At the r²SCAN level, the (11-20) surface of AgCuF6 (R-3) (5.2 Å film) shows a net magnetization of 0.00 μ_B/atom.
According to HSE06, silicon at the antimony position (SiSb) in RhZnSb (F4̄3m) (1 in 8) has an average DOS within approximately ±0.4 eV of the Fermi level of 0.424 states/eV per atom.
At the r²SCAN level, nickel at the iron position (NiFe) (site 5 of 5) in Mn₂Fe₅Co (R3m) (5% Ni) (remark: doubtful: the cells may be in different spin or electronic states, so their differences needn't come from the stated change) shows an average DOS within approximately ±0.4 eV of the Fermi level of 0.757 states/eV per atom and a cell spin magnetic moment of 89.68 Bohr magnetons.
At the MS-PBEl level, Y₃Zr₂N₄ (P3̄m1) shows an average DOS within approximately ±0.4 eV of the Fermi level of 0.374 states/eV per atom.
According to HISS, Mo₅S₃Se₇ (Cm) has a computed widest band gap in the vicinity of the Fermi level of 1.454 eV and a computed HOMO-LUMO gap of 1.454 eV.
According to r²SCAN, the (100) surface of Na3CrO4 (I-42m) (7.5 Å film) has a largest atomic spin magnetic moment of 1.565 Bohr magnetons.
At the r²SCAN level, a V₄AuSiC₂(112̄0) slab (P6̄m2) (7.3 Å film) shows a surface formation energy of 2.66 J/m2.
According to AM05, NaAgAl₂Se₄ (I4̄) has a computed bandgap energy of 1.68 eV.
At the PBEsol level, a neutral aluminum vacancy (VAl) in MnFe₂Al (F4̄3m) (32-atom cell) (remark: doubtful) shows an average DOS within approximately ±0.4 eV of the Fermi level of 1.126 states/eV per atom, a spin polarization near the Fermi level of -5.05 %, a cell spin magnetic moment of 14.11 Bohr magnetons and a largest atomic spin magnetic moment of 2.461 Bohr magnetons.
According to PET-OMat-S (machine-learned potential), Ba4Sn3SiGe4 (P1) has a bulk elastic modulus of 37 GPa.
At the LDA level, antimony at the tellurium position (SbTe) (site 1 of 3) in a sheet of W₂SeTe₃ (1 in 18) (remark: doubtful) shows a vacuum work function of 4.79 eV.
According to r2SCAN+SOC, a BaSr₂Pd(001) slab (Cmcm) (5.2 Å film) has a surface formation energy of 0.39 J/m2.
At the r²SCAN level, a neutral palladium antisite on the tin site (PdSn) in Pd₄NiCuSn₂ (Pmmm) (32-atom cell) shows an average outward movement of the atoms coordinating the defect site of -0.007 Å and a largest atomic shift in the host crystal of 0.058 Å.
At the optPBE-vdW level, a Sc₄Pt₂AgZn(112̄0) slab (R3̄m) (11.6 Å film) shows a vacuum work function of 3.87 eV.
According to TPSS, nitrogen at the oxygen position (NO) in rutile RuO₂ (1 in 16) (remark: doubtful: it includes the strain energy of another functional's geometry) has a substitutional energy of 2.57 eV.
At the r2SCAN+D3(BJ)-ATM level, yttrium at the cadmium position (YCd) in CdIn₂O₄ (I4₁/amd) (1 in 4) shows a substitutional energy of -4.83 eV.
According to r²SCAN, a neutral tin antisite on the lead site (SnPb) (site 2 of 2) in Pb₄SnSe₅ (C2/m) (30-atom cell) has an average outward movement of the atoms coordinating the defect site of -0.046 Å and a largest atomic shift in the host crystal of 0.046 Å.
According to optPBE-vdW, a UCuGe(112̄0) slab (P6̄m2) (10.2 Å film) (remark: doubtful: it includes the strain energy of another functional's geometry) has a surface formation energy of 1.51 J/m2.
At the PBEsol level, LaCO (C2/m) shows a formation energy per atom of -1.91 eV atom⁻¹. In the lab, it shows a formation enthalpy of -1339 kJ/mol for La2O2C2 (CO equilibrium pressure over La2O3 + C).
At the MACE-MPA-0 (machine-learned potential) level, the (100) surface of Pt5Sn (C2/m) (12.5 Å film) shows a surface formation energy of 1.64 J/m2.
According to PBEsol, a neutral Cd vacancy (site 2 of 2) in Mg2CdZnO4 (Pm) (32-atom cell, from the pure elements) has a defect formation energy of 5.02 eV.
According to AM05, In₂Al₅As₆Sb (R3m) (remark: doubtful: it includes the strain energy of another functional's geometry) has a formation energy per atom of -0.27 eV atom⁻¹.
At the optPBE-vdW level, a Sr₃MgIn(010) slab (Cmcm) (11.0 Å film) shows an average DOS within approximately ±0.2 eV of the Fermi level of 0.809 states/eV per atom.
According to r2SCAN+D3(BJ), a 2D slab of WSSe (Pmma) (1 layer) has an ionisation energy of 5.57 eV.
At the TASK level, tin at the bismuth position (SnBi) in SrBi₂Al₂O₇ (R32) (1 in 8) shows a cell spin magnetic moment of 0.998 Bohr magnetons and a largest atomic spin magnetic moment of 0.347 Bohr magnetons.
At the r²SCAN level, a PdNi₆(112̄0) slab (R3̄m) (5.0 Å film) shows a surface formation energy of 2.19 J/m2.
According to PET-OMat-S (machine-learned potential), Pd substituting for B in Mg3BN3 (P63/mmc) (1 in 8) has a substitutional energy of 5.12 eV.
At the r2SCAN+D3(BJ) level, iridium at the germanium position (IrGe) in kesterite-type Cu₂ZnGeS₄ (1 in 4) (remark: doubtful) shows a cell spin magnetic moment of 1 Bohr magnetons and a largest atomic spin magnetic moment of 0.465 Bohr magnetons.
According to r²SCAN, the (010) surface of BaScAuS3 (P21/m) (9.8 Å film) has an electron affinity of 3.74 eV.
According to LDA, AuAgIn (I4mm) (remark: doubtful: it includes the strain energy of another functional's geometry) has a formation energy per atom of -0.06 eV atom⁻¹.
At the PBEsol level, a PdAg₂F₅(110) slab (C2/c) (9.6 Å film) shows a mean distance to the closest neighbouring atom of 2.056 Å, a film thickness (nucleus to nucleus) of 8.491 Å and a min. internuclear distance of 1.938 Å.
According to HSE06, a neutral interstitial hydrogen atom (Hᵢ) in UV₂O₆ (P3̄1m) (27-atom cell) has a cell spin magnetic moment of 13 Bohr magnetons and a largest atomic spin magnetic moment of 1.392 Bohr magnetons.